| Formula | Symmetry | System | Theory | Remark | Result | experiment |
|---|---|---|---|---|---|---|
| SO2 | P42/mnm | - | r2SCAN+D3(BJ) | - | theoretical density 3.486 g/cm^3; average nearest-neighbor distance ⟨dNN⟩ 1.934 Å; cell parameter a 4.615 Å; unit-cell parameter c 2.865 Å; shortest S nearest-neighbor distance 1.934 Å | SO2 (phase not stated): density 1.928 g/cm³ (82 K) |
| hexagonal TiMoMgC | P6_3mc | - | r2SCAN | - | theoretical density 5.078 g/cm^3; average nearest-neighbor distance ⟨dNN⟩ 2.322 Å; cell parameter a 3.046 Å; unit-cell parameter c 14.66 Å; ⟨dNN⟩ (Mg site, 12-fold coordination) 3.057 Å | - |
| orthorhombic CuGe4Se5 | Immm | - | r2SCAN | - | theoretical density 6.008 g/cm^3; average nearest-neighbor distance ⟨dNN⟩ 2.716 Å; cell parameter a 3.884 Å; lattice parameter b 5.470 Å; unit-cell parameter c 19.49 Å; ⟨dNN⟩ (Cu site, 6-fold coordination) 2.695 Å | - |
| tetragonal Pb3MgS4 | P4/mmm | - | r2SCAN | - | theoretical density 6.467 g/cm^3; average nearest-neighbor distance ⟨dNN⟩ 2.737 Å; cell parameter a 4.140 Å; unit-cell parameter c 11.60 Å; ⟨dNN⟩ (Mg site, 6-fold coordination) 2.812 Å | - |
| trigonal SbGaN2 | P3m1 | external pressure of 3 GPa | r2SCAN | - | theoretical density 5.943 g/cm^3; average nearest-neighbor distance ⟨dNN⟩ 2.009 Å; ⟨dNN⟩ (Sb site, 4-fold coordination) 2.410 Å | - |
| Nb2FeIr3 | Cmmm | - | r2SCAN | - | theoretical density 15.21 g/cm^3; average nearest-neighbor distance ⟨dNN⟩ 2.694 Å; cell parameter a 3.939 Å; lattice parameter b 11.96 Å; unit-cell parameter c 3.794 Å; ⟨dNN⟩ (Nb site, 12-fold coordination) 2.784 Å | - |
| tetragonal Co4Ru5 | I4/mmm | - | PBEsol | - | theoretical density 11.47 g/cm^3; average nearest-neighbor distance ⟨dNN⟩ 2.530 Å; cell parameter a 7.674 Å; unit-cell parameter c 3.645 Å; ⟨dNN⟩ (Ru site, 12-fold coordination) 2.571 Å | - |
| cubic NiPtPdCu | F-43m | - | PBEsol | - | theoretical density 13.62 g/cm^3; average nearest-neighbor distance ⟨dNN⟩ 2.560 Å; cell parameter a 5.912 Å; ⟨dNN⟩ (Ni site, 8-fold coordination) 2.560 Å | - |
| monoclinic Sn5GePb4 | Cm | - | r2SCAN | - | theoretical density 6.783 g/cm^3; average nearest-neighbor distance ⟨dNN⟩ 2.827 Å; cell parameter a 15.55 Å; lattice parameter b 4.701 Å; unit-cell parameter c 11.49 Å; β (conventional cell) 119.4 ° | - |
| rhombohedral Y8InSb3Te4 | R-3m | - | r2SCAN | - | theoretical density 5.909 g/cm^3; average nearest-neighbor distance ⟨dNN⟩ 3.060 Å; cell parameter a 8.771 Å; unit-cell parameter c 21.53 Å; ⟨dNN⟩ (In site, 6-fold coordination) 3.012 Å | - |
| monoclinic NaHgS | C2/m | - | PBEsol | - | theoretical density 5.594 g/cm^3; average nearest-neighbor distance ⟨dNN⟩ 2.507 Å; cell parameter a 6.938 Å; lattice parameter b 5.164 Å; unit-cell parameter c 8.489 Å; β (conventional cell) 93.40 ° | - |
| Cd5HgS5Te | P3m1 | - | PBEsol | - | theoretical density 5.516 g/cm^3; average nearest-neighbor distance ⟨dNN⟩ 2.551 Å; cell parameter a 4.205 Å; unit-cell parameter c 20.65 Å; ⟨dNN⟩ (Hg site, 4-fold coordination) 2.559 Å | - |
| Pb5Ge6C | Pm | - | r2SCAN | - | theoretical density 8.043 g/cm^3; average nearest-neighbor distance ⟨dNN⟩ 2.576 Å; cell parameter a 8.514 Å; lattice parameter b 3.202 Å; unit-cell parameter c 11.24 Å; β (conventional cell) 90.42 ° | - |
| tetragonal Sn2GeSiO8 | I-4 | - | r2SCAN | - | theoretical density 6.401 g/cm^3; average nearest-neighbor distance ⟨dNN⟩ 1.778 Å; cell parameter a 4.746 Å; unit-cell parameter c 10.74 Å; ⟨dNN⟩ (Sn site, 8-fold coordination) 2.202 Å | - |
| cubic FeCr2S4 | Fd-3m | uniaxially strained by +1% along [001] | PBEsol | - | theoretical density 4.176 g/cm^3; average nearest-neighbor distance ⟨dNN⟩ 2.262 Å; minimum first-shell coordination distance d_min of Cr 2.358 Å; first-shell Cr bond distance (max.) 2.367 Å; mean ε_trans -0.306 % | unstrained FeCr2S4 (daubréelite, Fd-3m): density 3.866 g/cm³ (X-ray density) |
| hexagonal ScIrNiGa | P6_3mc | - | r2SCAN | - | theoretical density 9.787 g/cm^3; average nearest-neighbor distance ⟨dNN⟩ 2.569 Å; cell parameter a 4.162 Å; unit-cell parameter c 8.270 Å; ⟨dNN⟩ (Ir site, 11-fold coordination) 2.700 Å | - |
| tetragonal Zn2Sn2Se3Te | P4mm | - | r2SCAN | - | theoretical density 6.142 g/cm^3; average nearest-neighbor distance ⟨dNN⟩ 2.650 Å; cell parameter a 4.154 Å; unit-cell parameter c 11.48 Å; ⟨dNN⟩ (Zn site, 6-fold coordination) 2.831 Å | - |
| monoclinic VPdAu6 | C2/m | - | r2SCAN | - | theoretical density 16.40 g/cm^3; average nearest-neighbor distance ⟨dNN⟩ 2.854 Å; cell parameter a 8.990 Å; lattice parameter b 4.109 Å; unit-cell parameter c 8.259 Å; β (conventional cell) 117.2 ° | - |
| trigonal Sn3S4SeTe | P3m1 | - | r2SCAN+D3(BJ) | - | theoretical density 5.104 g/cm^3; average nearest-neighbor distance ⟨dNN⟩ 2.650 Å; cell parameter a 3.751 Å; unit-cell parameter c 18.45 Å; ⟨dNN⟩ (Sn site, 6-fold coordination) 2.661 Å | - |
| CaHF | P4222 | - | HSE06 | - | theoretical density 2.458 g/cm^3; average nearest-neighbor distance ⟨dNN⟩ 2.361 Å; cell parameter a 5.456 Å; unit-cell parameter c 5.454 Å | - |
| monoclinic BeZnSi2As4 | C2 | - | HSE06 | - | theoretical density 4.425 g/cm^3; average nearest-neighbor distance ⟨dNN⟩ 2.319 Å; cell parameter a 7.731 Å; lattice parameter b 10.79 Å; unit-cell parameter c 12.24 Å; β (conventional cell) 108.4 ° | - |
| MnAg5 | Cmmm | - | r2SCAN | - | theoretical density 9.632 g/cm^3; average nearest-neighbor distance ⟨dNN⟩ 2.876 Å; cell parameter a 4.088 Å; lattice parameter b 12.30 Å; unit-cell parameter c 4.073 Å; ⟨dNN⟩ (Ag site, 12-fold coordination) 2.892 Å | - |
| monoclinic Ti2Ag2ZnF14 | C2/m | - | HSE06 | - | theoretical density 4.198 g/cm^3; average nearest-neighbor distance ⟨dNN⟩ 1.938 Å; cell parameter a 8.796 Å; lattice parameter b 6.488 Å; unit-cell parameter c 8.913 Å; β (conventional cell) 90.98 ° | - |
| tetragonal Ti5Ir4Al | P4/mmm | - | r2SCAN | - | theoretical density 11.34 g/cm^3; average nearest-neighbor distance ⟨dNN⟩ 2.689 Å; cell parameter a 3.236 Å; unit-cell parameter c 14.48 Å; ⟨dNN⟩ (Ir site, 14-fold coordination) 2.882 Å | - |
| orthorhombic Ta4IrAg3 | Pmmm | - | r2SCAN | - | theoretical density 15.31 g/cm^3; average nearest-neighbor distance ⟨dNN⟩ 2.818 Å; cell parameter a 4.066 Å; lattice parameter b 4.166 Å; unit-cell parameter c 7.937 Å; ⟨dNN⟩ (Ag site, 12-fold coordination) 2.884 Å | - |
| rhombohedral CdGaAsSe | R3m | - | r2SCAN | - | theoretical density 5.465 g/cm^3; average nearest-neighbor distance ⟨dNN⟩ 2.503 Å; cell parameter a 4.117 Å; unit-cell parameter c 20.87 Å; ⟨dNN⟩ (As site, 4-fold coordination) 2.519 Å | - |
| cubic Co4CuIn | F-43m | - | PBEsol | - | theoretical density 9.249 g/cm^3; average nearest-neighbor distance ⟨dNN⟩ 2.489 Å; cell parameter a 6.675 Å; ⟨dNN⟩ (Co site, 6-fold coordination) 2.360 Å | - |
| CaCu5-type GdCo5 | - | - | PBEsol | not the ground state | theoretical density 9.483 g/cm^3; average nearest-neighbor distance ⟨dNN⟩ 2.466 Å; cell parameter a 4.838 Å; unit-cell parameter c 3.904 Å; ⟨dNN⟩ (Gd site, 18-fold coordination) 3.003 Å | density 8.86 g/cm³, a = 4.979 Å (300 K) |
| rhombohedral CaS2C2O6Cl6 | R-3 | - | rev-vdW-DF2 | - | theoretical density 2.320 g/cm^3; average nearest-neighbor distance ⟨dNN⟩ 1.657 Å; cell parameter a 5.662 Å; unit-cell parameter c 33.80 Å; first-shell ⟨d⟩ at the Cl site 1.766 Å | - |
| tetragonal LiLaRu2O6 | P4/mmm | - | r2SCAN | - | theoretical density 6.208 g/cm^3; average nearest-neighbor distance ⟨dNN⟩ 2.085 Å; cell parameter a 3.956 Å; unit-cell parameter c 7.589 Å; ⟨dNN⟩ (Li site, 12-fold coordination) 2.841 Å | - |
| tetragonal NbW2Al | P4/mmm | 67% unlike-species pairs, P4/mmm ordering | r2SCAN | - | theoretical density 12.59 g/cm^3; average nearest-neighbor distance ⟨dNN⟩ 2.765 Å | - |
| monoclinic Si7Ge5 | Cm | - | r2SCAN | - | theoretical density 4.619 g/cm^3; average nearest-neighbor distance ⟨dNN⟩ 2.499 Å; cell parameter a 5.556 Å; lattice parameter b 4.945 Å; unit-cell parameter c 14.87 Å; β (conventional cell) 100.0 ° | - |